Simulation summary

vdW-DF run on potassium hexafluorotantalate (KTaF₆) [#132], on the lattice of AgTaF6 finished: calculated band gap = 6.50 eV
HSE06 run on BaSrPt₂Ga₂Sn₄ [#38] finished: calculated band gap = 0.00 eV
PBE0-1/3 run on RbYS2 [R-3m], on the lattice of CsYS2 finished: calculated band gap = 4.61 eV [experiment: RbYS2 (R-3m): optical gap = 4.04 eV (at room temperature, from photoluminescence excitation spectra, on an Eu-doped single crystal)]
HSE06 run on PtAu [P-3m1] finished: calculated band gap = 0.00 eV [experiment: Au0.5Pt0.5 (alloy): band gap = 0 eV (metallic, no gap)]
HISS run on D019 Ni₃In, +1.5% biaxial strain in the (11-20) plane (remark: doubtful: the cell isn't fully relaxed) finished: calculated band gap = 0.00 eV [experiment: unstrained Ni3In (P63/mmc): band gap = 0 eV (a metal, no gap)]
LDA run on stibnite antimony sulfide [#62], +2% uniaxial strain along [001] finished: calculated band gap = 1.03 eV [experiment: unstrained Sb2S3 (orthorhombic stibnite, Pnma): band gap = 1.7 eV (single crystal, optical absorption)]
GAM run on W₃Ta [#25] finished: calculated band gap = 0.00 eV
evGW0@r²SCAN run on silicon carbide (SiC) [#187], -3% uniaxial strain along [0001] finished: calculated band gap = 2.46 eV [experiment: unstrained SiC (hexagonal, P63mc): band gap = 3.26 eV]
HSE06 run on Mg₈SeSTe₆ [#6], +2% uniaxial strain along [010] finished: calculated band gap = 3.25 eV
HISS run on Nb3In [Pm-3n], at 3 GPa finished: calculated band gap = 0.00 eV [experiment: Nb3In (Pm-3n) at ambient pressure: band gap = 0 eV (a metal, no gap)]
B3PW91 run on Cu₂InGaSe₂Te₂ [#5], +3% biaxial strain in the (001) plane finished: calculated band gap = 0.97 eV
HSE06+D3(BJ) run on Zr₂TiSSe₅ [#8], at 2 GPa finished: calculated band gap = 0.17 eV
HSE06+D3(BJ) run on Ta₃NbS₈ [#166], on the lattice of Ta3NbSe8 finished: calculated band gap = 0.00 eV
mBEEF run on Sr₃Ca₂Bi₂O₂ [#115] finished: calculated band gap = 0.93 eV
HSE06 run on LaNiO3 [Imma] finished: calculated band gap = 0.00 eV [experiment: LaNiO3 (phase not stated): band gap = 0 eV (metallic, no gap)]
HSEsol run on Sn₂S₃Te [#6] finished: calculated band gap = 0.41 eV
HSE03 run on Sc₃Co₂Ga [#123] finished: calculated band gap = 0.00 eV
MS1 run on Li₄ZnN₂ [#166] finished: calculated band gap = 1.37 eV
optPBE-vdW run on MgZnO₂ [#31], +1.6% biaxial strain in the (001) plane, other dimensions held finished: calculated band gap = 1.76 eV [experiment: Mg0.5Zn0.5O (alloy): band gap = 4.5 eV (film, metastable solid solution)]
HSE06 run on Cd₄Zn₃S₆Se [#160], at 1 GPa finished: calculated band gap = 1.75 eV
PBEsol+DMFT run on Nb2Ir3 [Immm] finished: calculated band gap = 0.00 eV
r²SCAN+rVV10 run on ZrTaSnS₆ [#156] finished: calculated band gap = 0.00 eV
r2SCAN run on Be₄MgSe₄Te [#44] finished: calculated band gap = 1.74 eV
HSE06 run on Ti₄Ru₃Cu [#47] finished: calculated band gap = 0.00 eV
PBEsol run on Ca3SeC3 [P-6m2], +2% biaxial strain in the (0001) plane, other dimensions held finished: calculated band gap = 1.12 eV
HSEsol+SOC run on HfIrAgSn [#119] finished: calculated band gap = 0.49 eV
M08-HX run on Al₄PAs₂Sb [#160] finished: calculated band gap = 2.94 eV
HSEsol run on Pt2Fe7 [P-31m] finished: calculated band gap = 0.00 eV
TASK run on Be4SO3 [Amm2], +1% biaxial strain in the (001) plane finished: calculated band gap = 4.74 eV
WC run on magnesium boron nitride (Mg₃BN₃) [#176] finished: calculated band gap = 2.10 eV
DD-RSH-CAM run on molybdenum dinitride (MoN₂) [#194], at 2.5 GPa finished: calculated band gap = 1.44 eV
revTPSS run on γ′-trinickel aluminide [#221], +2% uniaxial strain along [001] finished: calculated band gap = 0.00 eV [experiment: unstrained Ni3Al (Cu3Au type, Pm-3m): band gap = 0 eV (a metal, no gap)]